As measured, Na2LiAlF6 (P21/c) has a volume of 10.65 Å³/atom (diffraction). Within r2SCAN+rVV10, triclinic Na₂LiAlF₆ (space group P1̄, no. 2) is found to have a volume of 11.3 Å³/atom.

In experiments on Na2CuP (Cmcm), the volume is 20.05 Å³/atom (diffraction). Within r2SCAN meta-GGA, orthorhombic Na₂CuP (space group Cmcm, no. 63) is found to have a volume of 19.4 Å³/atom.

Within r2SCAN+rVV10, cubic Nb₄Mo₃Pd (space group Im3̄m, no. 229) is found to have a volume of 16.5 Å³/atom.

monoclinic SnI₂ (tin(II) iodide) (space group C2/m, no. 12) was studied in r2SCAN+rVV10, where its volume equals 38.4 Å³/atom.

rhombohedral ordered K₀.₅Na₀.₅SnBr₃ (space group R3, no. 146) was studied in r2SCAN meta-GGA, where its volume equals 35.6 Å³/atom.

Within r2SCAN meta-GGA, orthorhombic MgS₃ (space group Fdd2, no. 43) is found to have a volume of 20.4 Å³/atom.

Measurements on Sr2NCl (R-3m) find a volume of 22.81 Å³/atom (diffraction). Within r2SCAN+rVV10, rhombohedral Sr₂NCl (strontium nitride chloride) (space group R3̄m, no. 166) is found to have a volume of 22.7 Å³/atom.

Within optB86b-vdW, tetragonal ZnWO₂Cl₄ (space group I4̄m2, no. 119) is found to have a volume of 22.1 Å³/atom.

Within rev-vdW-DF2, MgPo2 (space group P42/mnm) is found to have a volume of 34.5 Å³/atom.

NaLiSbBr4 (space group I-4m2) was studied in r2SCAN+rVV10, where its volume equals 27.8 Å³/atom.

Within HSE06 hybrid DFT, cubic Ba₂GePoO₆ (space group Fm3̄m, no. 225) is found to have a volume of 14.1 Å³/atom.

Within DFT-LDA, orthorhombic LuGe₃ (space group Cmcm, no. 63) is found to have a volume of 18.4 Å³/atom.

Experiment gives KSbP2Se6 (P21) a volume of 27.52 Å³/atom (diffraction). Within r2SCAN+rVV10, KSbP2Se6 (space group P21) is found to have a volume of 27.4 Å³/atom.

Within r2SCAN meta-GGA, monoclinic CaNbO₃(OH) (space group P2₁, no. 4) is found to have a volume of 11.6 Å³/atom.

Within HSE06+D3, Na2Cd(CO3)2 (space group R-3) is found to have a volume of 11.3 Å³/atom.

orthorhombic MgTcB₄ (space group Cmmm, no. 65) was studied in r2SCAN meta-GGA, where its volume equals 9.5 Å³/atom.

Nb4Mo11 (space group I4/m) was studied in r2SCAN meta-GGA, where its volume equals 16.2 Å³/atom.

Within r2SCAN meta-GGA, LuHf2Rh2Sb3 (space group P3m1) is found to have a volume of 22.6 Å³/atom.

orthorhombic RbInSBr₂ (space group Cmce, no. 64) was studied in r2SCAN+rVV10, where its volume equals 32.5 Å³/atom.

Within r2SCAN meta-GGA, Y2SnSi2 (space group P4/mbm) is found to have a volume of 22.3 Å³/atom.

orthorhombic Au₂Al (space group Pnma, no. 62) was studied in r2SCAN meta-GGA, where its volume equals 16.5 Å³/atom.

In the lab, LiGeBO4 (Fmm2) shows a volume of 9.97 Å³/atom (diffraction). Within r2SCAN+rVV10, rhombohedral LiGeBO₄ (space group R3̄, no. 148) is found to have a volume of 9.8 Å³/atom.

trigonal HfSeS (space group P3m1, no. 156) was studied in r2SCAN meta-GGA, where its volume equals 25.1 Å³/atom.

tetragonal BaCu₂As₄ (space group I4/mmm, no. 139) was studied in r2SCAN meta-GGA, where its volume equals 22.6 Å³/atom.

monoclinic Cd(NO₃)Br (space group P2₁, no. 4) was studied in r2SCAN+rVV10, where its volume equals 16.0 Å³/atom.

Within DFT (PBEsol), orthorhombic Zr₃InN (space group Cmcm, no. 63) is found to have a volume of 18.1 Å³/atom.

Within DFT (PBEsol), parkerite-type Rh₃Bi₂Se₂ is found to have a volume of 20.3 Å³/atom.

Within r2SCAN+rVV10, tetragonal ThTiBr₈ (space group I4̄, no. 82) is found to have a volume of 33.8 Å³/atom.

Within r2SCAN+rVV10, monoclinic TlI₃ (thallium triiodide) (space group C2/m, no. 12) is found to have a volume of 41.9 Å³/atom.

Experimentally, SnTe (Fm-3m) has a volume of 31.11 Å³/atom (diffraction). hexagonal SnTe (tin telluride) (space group P6₃/mmc, no. 194) was studied in r2SCAN+rVV10, where its volume equals 31.9 Å³/atom.

Within r2SCAN meta-GGA, hexagonal Cs₂Rb (space group P6₃/mmc, no. 194) is found to have a volume of 113.8 Å³/atom.

rhombohedral AgTi₂(AsO₄)₃ (space group R3̄c, no. 167) was studied in r2SCAN meta-GGA, where its volume equals 14.3 Å³/atom.